DFT results

crystal, symmetry, system, method, remark, result, lab value
AlCo2W, P4/mmm, -, DFT-PBE, -, E_form -0.14 eV atom⁻¹, -
CoCl2, -, "two-dimensional structure, bilayer, one layer rotated by 180°, Cl over deeper-lying Cl", DFT-r2SCAN, -, calculated band-gap energy 1.43 eV, -
Bi2SeTe2, -, "two-dimensional structure, bilayer, 180° twist, Te on top of Te", DFT-HSE06, -, electron affinity (EA) 4.38 eV, -
ordered In0.5Ga0.5Te, -, "two-dimensional structure, bilayer, parallel stacking, Te above a hollow site", PBE+D3(BJ), -, calculated band-gap energy 0.84 eV, -
Mo2Ta2CN, P2/m, -, SCAN, -, calculated band-gap energy 0.00 eV, -
ordered CdS0.5Se0.5, P3m1, -, PBE+D3(BJ), -, volume per atom 27.3 Å³/atom, -
Ti2LaKO6, Pmm2, -, DFT-PBEsol, -, volume per atom 11.8 Å³/atom, -
CrNiAs, Pmm2, -, PET-OMat-S (machine-learned potential), -, polycrystalline shear modulus in the Voigt-Reuss-Hill approximation 21.07 GPa; E_VRH 58.93 GPa; highest Γ-point phonon frequency of the simulation cell 297.2 cm^-1, -
Sc2SeTe2, -, "two-dimensional structure, 180°-twisted bilayer, Te-on-Se stacking", DFT (LDA), doubtful, electron affinity (EA) 5.27 eV, -
Pd2BaAs2, C2/m, -, DFT-PBEsol, -, average distance from Pd to its 4 nearest neighbors 2.553 Å, -
ordered Hf0.5Zr0.5TaS4, P2/m, -, DFT (LDA), doubtful: it includes the strain energy of another functional's geometry, E_form -1.43 eV atom⁻¹, -
ordered AgGa0.5Al0.5Se2, I-4, -, DFT-PBEsol, -, volume per atom 24.2 Å³/atom, -
fct PtCo, -, 1:1 superlattice, WC, -, total magnetic moment per atom 1.17 μB per atom, PtCo (P4/mmm): net moment = 1.2 μB/atom
Cd2AsI, -, "two-dimensional structure, bilayer, one layer rotated by 180°, I at the hollow site", rSCAN, -, calculated band-gap energy 0.37 eV, -
K2TlInO2Se2, Pmm2, 2 + 2 superlattice, PBE+D3, -, average DOS within approximately ±0.4 eV of the Fermi level 0.218 states/eV per atom, -
ordered Mo0.5W0.5SSe, P-6m2, 1:1 superlattice, GFN1-xTB (tight binding), doubtful: it relaxed to a cell whose proportions differ from the given one's by over 8%, volume per atom 18.2 Å³/atom, -
ordered InI0.5Br0.5, C2/m, 2:2 superlattice, DFT-r2SCAN, -, harmonic average of the effective mass of holes over crystal directions 0.323 m_e, -
BiSbSTe2, -, "two-dimensional structure, 180°-twisted bilayer, Te-on-S stacking", PBE+D3, doubtful, electron affinity (EA) 4.32 eV, -
VTiO4, Cmmm, 1:1 superlattice, DFT-PBEsol, -, ρ_calc 4.488 g/cm^3; mean nearest-neighbor separation 1.920 Å; lattice constant a 6.441 Å; unit-cell parameter b 6.501 Å; cell parameter along the c axis 2.877 Å; average distance from V to its 6 nearest neighbors 1.918 Å, -
PdNi, P-6m2, 3:3 superlattice, DFT-PBE, doubtful, total magnetic moment per atom 0.49 μB per atom, -
ZrC, P63/mmc, -, DFT-PBEsol, -, ρ_calc 6.739 g/cm^3; mean nearest-neighbor separation 2.336 Å; lattice constant a 3.360 Å; cell parameter along the c axis 5.205 Å; average distance from C to its 6 nearest neighbors 2.336 Å, "ZrC (Fm-3m): density = 6730 kg/m³, or 6.73 g/cm³"
ordered ZnTe0.5Se0.5, P3m1, -, PET-MAD-S 1.6 (machine-learned potential), -, elastic stiffness coefficient c44 21.86 GPa; highest Γ-point phonon frequency of the simulation cell 206.8 cm^-1; ν (Hill average) 0.288; v_L (polycrystal) 3.995 km/s; transverse sound velocity v_t of the polycrystalline aggregate 2.180 km/s; Debye temperature derived from elastic moduli 245.5 K, -
Sn2Ge2TeSSe2, Pm, 2 + 2 superlattice, MS2, doubtful: it includes the strain energy of another functional's geometry, E_form -0.25 eV atom⁻¹, -
BaSrMnWO6, F-43m, 1 + 1 superlattice, PET-OMat-S+D3(BJ) (machine-learned potential), -, volume per atom 13.8 Å³/atom, -
ordered MoSSe0.75Te0.25, Pm, -, HSE06@PBE, -, calculated band-gap energy 1.09 eV, -
NiPt2Co, Pmmm, -, EAM (force field), -, Debye temperature derived from elastic moduli 275.9 K, -
ordered Hf0.5Zr0.5SnS2Se2, P3m1, 1:1 superlattice, HSE06@PBE, -, calculated band-gap energy 1.32 eV, -
zinc-blende GaP, -, -, DFT-r2SCAN, -, bulk modulus B 91 GPa, bulk modulus = 89.3 GPa
ordered In0.5Ga0.5S, -, two-dimensional structure, r2SCAN+D3(BJ), -, calculated lowest direct bandgap 2.428 eV, -
ordered InSe0.5S0.5, -, "two-dimensional structure, 180°-twisted bilayer, S-on-In stacking", PBEsol+D3(BJ), -, calculated lowest direct bandgap 1.426 eV, -
ordered Cd0.5Mg0.25Zn0.25S0.5Se0.5, P3m1, 1:1 superlattice, DFT-PBEsol, -, ρ_calc 4.549 g/cm^3; mean nearest-neighbor separation 2.450 Å; lattice constant a 4.105 Å; cell parameter along the c axis 13.42 Å; average distance from Zn to its 4 nearest neighbors 2.447 Å; average distance from Mg to its 4 nearest neighbors 2.513 Å, -
PtS2, -, "two-dimensional structure, 2L, parallel, top-layer S over bottom-layer Pt", DFT (LDA), -, VBM depth below vacuum 6.09 eV, -